HfPtSi2 [Pmn21], -3.6% biaxial strain in the (001) plane, other dimensions held
functional: rev-vdW-DF2
near-Fermi-level density of states (DOS, window half-width ≈ 0.2 eV): 0.272 states/eV per atom

Pd2LaGe2 [No. 139], on the lattice of LaNi2Ge2
functional: LDA
near-Fermi-level density of states (DOS, window half-width ≈ 0.2 eV): 0.540 states/eV per atom

CuAl [No. 166]
functional: r²SCAN+D3(BJ)
near-Fermi-level density of states (DOS, window half-width ≈ 0.2 eV): 0.315 states/eV per atom

GeHg2SnO5 [No. 156], at 1.5 GPa
functional: WC
near-Fermi-level density of states (DOS, window half-width ≈ 0.2 eV): 0.155 states/eV per atom

Au2Ni5 [No. 12], -3% biaxial strain in the (001) plane, other dimensions held
functional: PBEsol
near-Fermi-level density of states (DOS, window half-width ≈ 0.2 eV): 1.656 states/eV per atom
spin polarization around the Fermi energy: -77.29 %
largest on-site spin moment: 0.533 μB

FeMn [No. 221]
functional: LDA
near-Fermi-level density of states (DOS, window half-width ≈ 0.2 eV): 1.167 states/eV per atom
⟨vF⟩: 3.047 10⁵ m/s
spin polarization around the Fermi energy: 52.07 %
largest on-site spin moment: 1.559 μB

MgAuSn [F-43m], on the lattice of MgCuSn
functional: PW91
near-Fermi-level density of states (DOS, window half-width ≈ 0.2 eV): 0.323 states/eV per atom
⟨vF⟩: 10.52 10⁵ m/s

cubic Heusler Mn3Ge
functional: AM05
remark: doubtful
near-Fermi-level density of states (DOS, window half-width ≈ 0.2 eV): 0.865 states/eV per atom
⟨vF⟩: 1.817 10⁵ m/s
spin polarization around the Fermi energy: 78.78 %
largest on-site spin moment: 2.354 μB
experiment: Mn3Ge (P63/mmc): ordered moment 2.5 μB (for Mn, roughly, at 100 K, by neutron diffraction, on a powder)

LaB6 [No. 221]
functional: PBE
near-Fermi-level density of states (DOS, window half-width ≈ 0.2 eV): 0.133 states/eV per atom
GH: 129.8 GPa
Young's modulus E in the Hill approximation: 312.1 GPa
C11: 472.4 GPa
C12: 25.55 GPa
C44: 88.79 GPa
experiment: Young's modulus 400 GPa, C11 453.3 GPa (single crystal, 300 K, sound velocity), C12 18.2 GPa (single crystal, 300 K, sound velocity), C44 90.1 GPa (single crystal, 300 K, sound velocity)

GeSiCSn [No. 160], +4.5% shear strain between [1-100] and [11-20]
functional: PBE
near-Fermi-level density of states (DOS, window half-width ≈ 0.2 eV): 0.044 states/eV per atom
ΔE vs. the undeformed cell: 8.287 meV/atom
stress in shear: 3.019 GPa

Ga4Na [No. 139], -0.5% uniaxial strain along [001]
functional: LDA
near-Fermi-level density of states (DOS, window half-width ≈ 0.2 eV): 0.195 states/eV per atom
ΔE vs. the undeformed cell: 0.212 meV/atom
uniaxial normal stress (compression negative): -0.677 GPa

MnBO3 [R-3c]
functional: r²SCAN
near-Fermi-level density of states (DOS, window half-width ≈ 0.2 eV): 0.228 states/eV per atom
spin polarization around the Fermi energy: 100 %
largest on-site spin moment: 3.897 μB

MgLi2Sb [No. 123]
functional: r²SCAN
near-Fermi-level density of states (DOS, window half-width ≈ 0.2 eV): 0.181 states/eV per atom
⟨vF⟩: 8.702 10⁵ m/s

TaTiSiGe [No. 47]
functional: r²SCAN+rVV10
near-Fermi-level density of states (DOS, window half-width ≈ 0.2 eV): 0.452 states/eV per atom

niccolite (NiAs), -0.8% biaxial strain in the (0001) plane
functional: PBEsol
near-Fermi-level density of states (DOS, window half-width ≈ 0.2 eV): 0.577 states/eV per atom

BiCuTe2 [No. 156]
functional: PW91
near-Fermi-level density of states (DOS, window half-width ≈ 0.2 eV): 0.325 states/eV per atom

Sc2AgGeN4 [P-6m2], +2.25% shear strain between [0001] and [11-20]
functional: PBEsol
remark: doubtful
near-Fermi-level density of states (DOS, window half-width ≈ 0.2 eV): 0.202 states/eV per atom

Ni3Co4Mn [No. 115]
functional: PBE
near-Fermi-level density of states (DOS, window half-width ≈ 0.2 eV): 0.886 states/eV per atom
spin polarization around the Fermi energy: -37.78 %
largest on-site spin moment: 3.004 μB

InSe [No. 194]
functional: r²SCAN
near-Fermi-level density of states (DOS, window half-width ≈ 0.2 eV): 0.351 states/eV per atom

TaTe2, sheet
functional: LDA
near-Fermi-level density of states (DOS, window half-width ≈ 0.2 eV): 1.038 states/eV per atom

InCu3O2 [R-3m], at 7.5 GPa
functional: r²SCAN
near-Fermi-level density of states (DOS, window half-width ≈ 0.2 eV): 0.112 states/eV per atom

Sr2TiNbO6 [I4/m], +2% uniaxial strain along [100]
functional: r²SCAN
near-Fermi-level density of states (DOS, window half-width ≈ 0.2 eV): 0.220 states/eV per atom
ΔE vs. the undeformed cell: 3.539 meV/atom
uniaxial normal stress (compression negative): 4.725 GPa

NiMo5 [No. 187]
functional: PBEsol
near-Fermi-level density of states (DOS, window half-width ≈ 0.2 eV): 1.105 states/eV per atom

B2 AlNi
functional: PBEsol
near-Fermi-level density of states (DOS, window half-width ≈ 0.2 eV): 0.411 states/eV per atom
⟨vF⟩: 7.399 10⁵ m/s
GH: 79.04 GPa
Young's modulus E in the Hill approximation: 205.8 GPa
C11: 223.8 GPa
C12: 147.3 GPa
experiment: shear modulus 71.5 GPa (B2, 298 K), Young's modulus 188 GPa, C11 211.5 GPa (B2), C12 143.2 GPa (B2)